Simulation summary

crystal  space group  case  experiment  theory  result
PtSi  -  (100) film, about 11 Å thick, with Ge for the outermost Si  -  DFT-PBEsol  density of states N(E) averaged over approximately EF ± 0.2 eV 0.316 states/eV per atom
RhAl3(110) slab  P4/mmm  thickness t = 6.0 Å  -  DFT-r2SCAN  density of states N(E) averaged over approximately EF ± 0.2 eV 0.601 states/eV per atom
MoCrS2Se2  P3m1  -  -  DFT-PBE  computed highest occupied to lowest unoccupied eigenvalue gap 0.000 eV
LaYSc2O6  R3  -  -  SevenNet-0 (machine-learned potential)  compression modulus 116 GPa
In4NAs3(11-20) slab  R3m  thickness t = 6.1 Å  -  DFT-r2SCAN  ionization potential (IP) 5.08 eV
Li4GeS3O  Cmc2_1  -  -  DFT-PBE  lattice parameter a 9.502 Å; b-axis length 8.784 Å; unit-cell edge length c 7.120 Å
ordered H2Cd0.5Zn0.5O2  P2/m  neutral v_O (3-fold site), 30-atom cell, μi = μi(pure element)  -  rev-vdW-DF2  energy of formation 3.23 eV
Co3NiSi4  R3  neutral v_Si (next to 6 Co, 1 Ni and 6 Si), supercell of 32 atoms  -  DFT-PBEsol  average outward relaxation of the first-neighbor shell around the defect -0.015 Å; max. displacement of host atoms 0.120 Å
wurtzite CdTe(10-10) slab  -  thickness t = 8.1 Å  CdTe (F-43m): electron affinity 4.28 eV  PBEsol+D3(BJ)  electron affinity (EA) 4.07 eV
HfSnSi2O8  P1  -  -  DFT-PBE  mh* (harmonic average over directions) 1.775 m_0; mixing enthalpy with respect to C2 SnSiO4 and C2 HfSiO4 10.34 meV atom⁻¹
B3P2Sb(11-20) slab  P3m1  thickness t = 8.5 Å  -  DFT-PBE  ionization potential (IP) 4.93 eV
InGa2Al3As2P4  Cm  -  -  DFT-PBEsol  mh* (harmonic average over directions) 0.271 m_0; polycrystalline shear modulus in the Voigt-Reuss-Hill approximation 41.42 GPa; aggregate Young's modulus Y (VRH) 105.4 GPa; maximum zone-centre vibrational frequency of the computational cell 419.6 cm⁻¹; mixing enthalpy with respect to Cm InGa2Al3As6 and Cm InGa2Al3P6 2.103 meV atom⁻¹
In3TeSeS  P3m1  -  -  PET-OMat-S (machine-learned potential)  mean atomic volume 27.3 A^3/atom
SrPbTi2O6  Fm-3m  -  -  RPBE  electron band mass 0.67 m_0
NbCrGe  P-62m  -  -  DFT-PBEsol  lattice parameter a 6.690 Å; unit-cell edge length c 3.324 Å; calculated density 8.411 g cm⁻³; mean nearest-neighbour (NN) spacing 2.499 Å; minimum distance between any two atoms 2.389 Å
FeCoB2(100) slab  Pmn2_1  thickness t = 6.0 Å  -  DFT-PBE  mean nearest-neighbour (NN) spacing 1.926 Å; extent of the slab's atomic coordinates along the surface normal 4.402 Å; minimum distance between any two atoms 1.770 Å